crystal	symmetry	system	functional	remark	maximum zone-center phonon frequency (no LO-TO splitting) [cm-1]	experimental value
TiCuZnIn	Pmmm	-	PBEsol	without LO-TO splitting	273	-
TlCdRhCl6	P312	+0.5% biaxial strain in the (10-10) plane	r2SCAN	without LO-TO splitting	308	-
SrAgF4	I4/mcm	-	PET-MAD-S 1.6 (machine-learned potential)	without LO-TO splitting	429	-
BiPO4	Cmcm	at 8 GPa	PBEsol	without LO-TO splitting	1070	BiPO4 (P21/c) at ambient pressure: highest zone-centre phonon = 1076 cm⁻¹ (FTIR of powder)
BSi2As	I-42d	-	PBEsol	without LO-TO splitting	746	-
AgHg2GaTe4	I-42m	-	r2SCAN	without LO-TO splitting	192	-
SrIn2O4	P2_1/m	-	r2SCAN	without LO-TO splitting	587	-
La2Co2GeSi	P4mm	-	MACE-MPA-0 (machine-learned potential)	without LO-TO splitting	299	-
Ag2HgGeTe4	I-4	-0.75% biaxial strain in the (001) plane	r2SCAN	without LO-TO splitting	210	-
MoPt2-type WPt2	-	at 4 GPa	PBEsol	without LO-TO splitting	195	-
NiAl4Ga	P4/mmm	on the lattice of NiAl4Si	r2SCAN	without LO-TO splitting	348	-
ZrAuAl	F-43m	-	LDA	without LO-TO splitting	264	-
SrCaRh2Ge2	P4mm	-	PBEsol	without LO-TO splitting	243	-
RhCuAl2	P4/mmm	-	PBEsol	without LO-TO splitting	371	-
Nb3Rh	Fm-3m	-	BEEF-vdW	without LO-TO splitting	221	-
CuHg2InSe4	I-4	-	BEEF-vdW	without LO-TO splitting	191	-
InAlP2	P3m1	-	PET-OMat-S+D3(BJ) (machine-learned potential)	without LO-TO splitting	420	-
CaAg3Ga2	Cmmm	-1% biaxial strain in the (001) plane	HSE06	without LO-TO splitting	226	-
Li2BaCaSb2	P-3m1	-	AM05	without LO-TO splitting	364	-
beta-BeO	-	-	HSE06	without LO-TO splitting	1000	BeO (bromellite, P63mc): highest zone-centre phonon = 1097 cm⁻¹ (Raman)
As2Ga2AlSb5	R3m	-	PBEsol	without LO-TO splitting	318	-
Zr3S5Se	R3	-	LDA	without LO-TO splitting	328	-
ZnAs	Pbca	-1.6% uniaxial strain along [010]	PBEsol	without LO-TO splitting	254	-
SrRh2As2	I4/mmm	+1.2% uniaxial strain along [001]	HSE06	without LO-TO splitting	258	-
AgBS2	C2/c	-1% biaxial strain in the (001) plane	HSE06+D3	without LO-TO splitting	847	-
InGa4P2As3	R3m	+2.4% biaxial strain in the (0001) plane	MACE-MPA-0 (machine-learned potential)	without LO-TO splitting	341	-
CN	Pnnm	-0.5% uniaxial strain along [010]	PBEsol	without LO-TO splitting	1332	unstrained CN (Pbca): highest zone-centre phonon = 2340 cm⁻¹ (20 K, Raman spectroscopy)
CaB2SiO6	R-3	-	PBEsol	without LO-TO splitting	1246	-
CsPbCl3	Pm-3m	on the lattice of CsYbCl3	SevenNet-0 (machine-learned potential)	without LO-TO splitting	216	-
SnBi2Te4	R-3m	-	rVV10	without LO-TO splitting	131	highest zone-centre phonon = 131 cm⁻¹ (single crystal, Raman at 514 nm)
Na2InGaTe4	I-42m	-	PET-OMat-S (machine-learned potential)	without LO-TO splitting	206	-
Ca2Zn2Al	Immm	-	HSE06	without LO-TO splitting	279	-